Simulation summary

| formula | space group | case | experiment | functional | remark | result |
|---|---|---|---|---|---|---|
| CaHfO | P4/nmm | - | - | DFT-r2SCAN | - | total magnetic moment per atom 0.0 μ_B/atom |
| ScCo6Ga6 | Immm | - | - | DFT-PBEsol | - | calculated band-gap energy 0.0 eV |
| MgCd2TeSe2 | I-4m2 | - | - | DFT-HSE06 | - | calculated min. direct gap 1.84 eV |
| ZrRuF8 | C2/m | - | - | r²SCAN+rVV10 | - | largest atomic magnetic moment 1.06 μB; magnetic polarization J 0.00 T; min(E_non-FM) − E_FM -1 meV per magnetic atom |
| Ba3Pb2(BO3)3Cl | C222_1 | - | volume = 16.68 Å³/atom (296 K, diffraction) | DFT-r2SCAN | - | atomic volume 17 A^3/atom |
| Ba3NbO6 | P1 | (011) surface | - | DFT-r2SCAN | - | surface formation energy 0.6 J/m^2 |
| SrMgAsF | P4/nmm | - | - | AFQMC on cohesion (against r²SCAN+rVV10) | - | auxiliary-field quantum Monte Carlo correction to the cohesive energy -0.24 eV per atom |
| Ca2SiO4 | Fd-3m | - | - | DD-RSH-CAM | - | calculated DD-RSH-CAM minimum direct gap minus fundamental gap 0.41 eV |
| Y2Pt2Te5 | R-3 | - | - | r²SCAN+rVV10 | - | total magnetic moment per atom 0.0 μ_B/atom |
| CuBSeS | I2_12_12_1 | - | - | DFT-r2SCAN | - | density 5.00 g/cm³; decomposition energy (negative if stable) 37 meV per atom; cohesive energy 4.20 eV per atom |
| WMn5Al2 | P4/mmm | - | - | DFT-r2SCAN | - | enthalpy of formation -0.1 eV per atom |
| NbVO5 | Pnma | gap: HSE06, wavelength: 589, thickness: 500 | - | r²SCAN with independent particles and HSE06's gap | - | difference in optical absorption threshold between polarizations 0.29 eV; optical absorption coefficient α at 589 nm 0.00 per μm; photovoltaic efficiency limit for an absorber thickness of 500 nm 1.0 %; independent-particle electronic dielectric constant 4.50; Abbe number V_d 13.9 |
| Bi2FeO5 | P1 | - | - | DFT-r2SCAN | - | enthalpy of formation -1.3 eV per atom |
| InTiO3 | P63/mmc | - | - | r²SCAN+U | the magnetic order is undecided | largest atomic magnetic moment 0.30 μB; magnetic polarization J 0.09 T; magnitude of the spin polarization at the Fermi level 49 %; min(E_non-FM) − E_FM 3 meV per magnetic atom |
| GaBAs2 | I-42d | - | - | r²SCAN+rVV10 | - | total magnetic moment per atom 0.0 μ_B/atom |
| MgCoCuZn2As3 | R-3m | - | - | r²SCAN+rVV10 | - | density 6.11 g/cm³; decomposition energy (negative if stable) 135 meV per atom; cohesive energy 3.14 eV per atom; D(E_F) 0.32 per eV per atom |
| V2O3 | Pbcn | double counting: following, kelvin: 600 | - | r²SCAN+DMFT at 600 K | - | spectral weight on magnetic ions normalised to the total at the poorer edge of the DMFT energy gap, assigned 0 if there is no gap or a broad band sets it 91 % |
| Cu2ZnMn(AsO4)2 | C2/m | - | - | HSEsol | - | total magnetic moment per atom 0.0 μ_B/atom |
| NaBaAsO4(10-10) surface | P3m1 | - | - | DFT-r2SCAN | perhaps lowered by a distortion | surface formation energy 0.6 J/m^2 |
| Ga2TaTe5 | P2_1/m | - | - | r²SCAN+rVV10 | - | enthalpy of formation -0.4 eV per atom |
| AuBO3 | C2 | treated as non-magnetic | - | DFT-r2SCAN | - | atomic volume 13 A^3/atom |
| orthorhombic CoSe2 | Pnnm | double counting: fixed, kelvin: 600 | CoSe2 (pyrite, Pa-3): band gap = 0 eV (a metal, no gap) | r²SCAN+DMFT at 600 K with a fixed double counting, paramagnetic | - | DMFT bandgap E_g in the PM phase 0.0 eV |
| ZnHf2O5 | Cmc21 | - | - | DFT-r2SCAN | - | enthalpy of formation -3.1 eV per atom |
| Hf2B | Cmcm | - | - | DFT-r2SCAN | - | density 12.60 g/cm³; decomposition energy (negative if stable) 63 meV per atom; cohesive energy 6.78 eV per atom; D(E_F) 0.54 per eV per atom |
| Ba3N2 | R-3c | - | - | DFT-r2SCAN | - | atomic volume 26 A^3/atom |
| CdGeN2 | P4_12_12 | - | - | r²SCAN+rVV10 | - | density 6.62 g/cm³; decomposition energy (negative if stable) 49 meV per atom; cohesive energy 3.86 eV per atom |
| MgPNS2 | P2_1/c | - | - | r²SCAN+rVV10 | - | density 2.40 g/cm³; decomposition energy (negative if stable) 120 meV per atom; cohesive energy 4.12 eV per atom |
| Co4Sn5 | Cmcm | - | - | DFT-r2SCAN | - | density 8.09 g/cm³; decomposition energy (negative if stable) 133 meV per atom; cohesive energy 3.78 eV per atom; D(E_F) 0.55 per eV per atom |
| CuRuO4 | Cmcm | - | - | r²SCAN+rVV10 | - | largest atomic magnetic moment 0.94 μB; magnetic polarization J 0.00 T; magnitude of the spin polarization at the Fermi level 0.00 %; min(E_non-FM) − E_FM -37.5 meV per magnetic atom |
| Ca3Ag4Si3 | P2_1/c | - | - | DFT-r2SCAN | - | enthalpy of formation -0.4 eV per atom |
| Ac2MgAgSbAs2 | R3m | - | - | r²SCAN+rVV10 | - | atomic volume 29 A^3/atom |
| CoZrRuO6 | P2_1 | - | - | r²SCAN+U | the magnetic order is undecided | total magnetic moment per atom 0.0 μ_B/atom |